Computed values

| formula | symmetry | system | functional | remark | result | experiment |
|---|---|---|---|---|---|---|
| trigonal ordered In$_{0.5}$Al$_{0.5}$N | P3m1, No. 156 | - | DFT (r2SCAN) | - | cell volume per atom 12.9 Å³ per atom | - |
| trigonal MgCd$_2$Zn$_3$O$_6$ | P3m1, No. 156 | - | RPBE | - | calculated minimum direct band gap 0.221 eV | - |
| CaCdF4 | R-3m | +2.25% biaxial strain in the (10-10) plane | HSE06@PBE | - | calculated minimum direct band gap 6.439 eV | - |
| tetragonal Ba$_3$Ti$_2$SnO$_9$ | P4/mmm, No. 123 | - | DFT (r2SCAN) | - | directionally averaged hole effective mass (harmonic mean) 1.245 m_e | - |
| BiSbTe3 | - | sheet, +3.2% biaxial strain in its plane | PET-OMAD-S (machine-learned potential) | - | strain energy 11.62 meV/atom; mean in-plane 2D stress (positive = tensile) 1.728 N/m | - |
| hexagonal MgLaTl | P$\bar{6}$2m, No. 189 | +1.6% uniaxial strain along [11-20], other dimensions held | PET-OMAD-S (machine-learned potential) | - | strain energy 0.980 meV/atom; σ (uniaxial, tension positive) 0.860 GPa | - |
| hexagonal indium(III) nitride | - | +2.4% uniaxial strain along [0001], other dimensions held | mBJ | - | calculated band gap 0.72 eV | unstrained InN (wurtzite, P63mc): band gap = 0.69 eV (0 K) |
| monoclinic NiVAsO$_6$ | Cc, No. 9 | - | BLYP+U | - | largest on-site spin moment 1.801 μ_B | - |
| SrBiNO2 | I4/mcm | - | DFT (r2SCAN) | doubtful | density of states within about 0.2 eV of the Fermi energy 0.346 states/eV per atom | - |
| Cd6S4TeSe | R3 | - | Stillinger-Weber (force field) | - | Hill-averaged shear modulus G$_H$ 34.62 GPa; E$_{VRH}$ 86.19 GPa; second-order elastic constant C$_{11}$ 104.5 GPa; second-order elastic constant C$_{12}$ 34.42 GPa; second-order elastic constant C$_{13}$ 30.09 GPa; second-order elastic constant C$_{33}$ 108.7 GPa | - |
| tetragonal TiMoRu$_2$ | P4/mmm, No. 123 | - | AM05 | - | density of states within about 0.2 eV of the Fermi energy 0.744 states/eV per atom; mean Fermi speed 4.368 10⁵ m/s | - |
| B1 lithium bromide | - | - | GW (G0W0 from PBE) | - | calculated minimum direct band gap 7.172 eV | band gap = 7.6 eV (NaCl structure) |
| monoclinic InGaS$_3$ | Cm, No. 8 | +1.5% biaxial strain in the (010) plane, other dimensions held | DFT (LDA) | - | conduction-band effective mass 0.16 m_e | - |
| tetragonal iridium dioxide | P4$_2$/mnm, No. 136 | +0.75% biaxial strain in the (001) plane | MACE-MPA-0 (machine-learned potential) | - | strain energy 1.459 meV/atom; average in-plane stress (tensile positive) 2.763 GPa | - |
| orthorhombic FeNi$_3$B$_2$ | Fmm2, No. 42 | - | DFT (PBE) | - | lattice constant a 4.223 Å; lattice parameter b 7.126 Å; c 7.070 Å; density ρ 7.915 g/cm³; mean distance to the closest neighbouring atom 2.133 Å | - |
| orthorhombic In$_3$GaP$_2$As$_2$ | Amm2, No. 38 | at 1 GPa | CHGNet 0.3.0 (machine-learned potential) | - | cell volume per atom 25.8 Å³ per atom | - |
| trigonal NiZnSn$_2$ | P$\bar{3}$m1, No. 164 | - | DFT (PBEsol) | - | formation energy from the elements -0.20 eV per atom | - |
| anti-Ruddlesden-Popper Sr$_4$Sb$_2$O | - | - | DFT (PBEsol) | - | density ρ 4.855 g/cm³; mean distance to the closest neighbouring atom 2.828 Å; lattice constant a 4.937 Å; c 17.12 Å; mean first-shell distance ⟨R⟩ for the Sr site 2.605 Å | - |
| zinc-blende InAs | F-43m | +2% uniaxial strain along [111], other dimensions held | GFN1-xTB (tight binding) | - | softest optical mode frequency at q = 0 (negative if unstable) 218.7 cm⁻¹ | - |
| orthorhombic TiFeH$_2$ | Pmma, No. 51 | - | DFT (r2SCAN) | - | net magnetization 0.49 Bohr magnetons per atom | - |
| triclinic Li$_3$Mn$_2$CoO$_6$ | P1, No. 1 | - | DFT (r2SCAN) | - | net magnetization 0.00 Bohr magnetons per atom | - |
| rock salt lanthanum nitride | Fm$\bar{3}$m, No. 225 | - | revPBE | - | cell volume per atom 19.2 Å³ per atom | volume = 18.50 Å³/atom (diffraction) |
| monoclinic Mo$_7$CrN$_8$ | Cm, No. 8 | - | PET-OMat-S (machine-learned potential) | - | softest optical mode frequency at q = 0 (negative if unstable) -67.09 cm⁻¹ | - |
| rhombohedral NaSbS$_3$ | R3c, No. 161 | - | SevenNet-0+D3(BJ) (machine-learned potential) | - | cell volume per atom 22.6 Å³ per atom | - |